Ba₂YSnO₆ in Fm3̄m, cubic, substitutional F on the O site, on 1 of 18 sublattice sites
functional: DFT-LDA
density of electronic states g(E) within roughly 0.4 eV on either side of the Fermi level: 0.650 states/eV per atom

Sr<sub>2</sub>Ni<sub>4</sub>Ga<sub>3</sub>Sn in #21, substitutional zinc impurity at the nickel site (site 2 of 3), 1 in every 12 substituted
functional: HSE06 hybrid DFT
density of electronic states g(E) within roughly 0.4 eV on either side of the Fermi level: 0.418 states/eV per atom

C40 TaSi2 in P6422
functional: HSEsol
density of electronic states g(E) within roughly 0.4 eV on either side of the Fermi level: 0.239 states/eV per atom
Voigt–Reuss–Hill shear modulus: 165.8 GPa
Young's modulus E in the Hill approximation: 393.6 GPa
C<sub>11</sub>: 408.8 GPa
C<sub>12</sub>: 88.28 GPa
C<sub>13</sub>: 94.43 GPa
expt.: shear modulus = 151 GPa (295 K, resonant ultrasound spectroscopy), Young's modulus = 357 GPa, C11 = 375.3 GPa (resonant ultrasound spectroscopy), C12 = 78.4 GPa (resonant ultrasound spectroscopy), C13 = 90.1 GPa (resonant ultrasound spectroscopy)

Ta<sub>4</sub>NbMo<sub>2</sub>C<sub>7</sub> in #8
functional: r2SCAN meta-GGA
density of electronic states g(E) within roughly 0.4 eV on either side of the Fermi level: 0.384 states/eV per atom

Ni2Si in Pnma, Cu substituting for Ni (site 1 of 2), 1 in 16
functional: GGA-PBEsol
density of electronic states g(E) within roughly 0.4 eV on either side of the Fermi level: 0.417 states/eV per atom

Sr<sub>3</sub>HfFe<sub>2</sub>O<sub>9</sub> in #164
functional: DFT-LDA
density of electronic states g(E) within roughly 0.4 eV on either side of the Fermi level: 0.282 states/eV per atom
near-E<sub>F</sub> spin polarization: -18.63 %
highest spin magnetic moment among all atomic sites: 2.666 μB

VNi in P4/nmm
functional: GGA-PBEsol
density of electronic states g(E) within roughly 0.4 eV on either side of the Fermi level: 0.943 states/eV per atom

TiNiGe in #129, neutral titanium on the nickel site, calculated in a cell of 24 atoms
functional: HISS
density of electronic states g(E) within roughly 0.4 eV on either side of the Fermi level: 0.369 states/eV per atom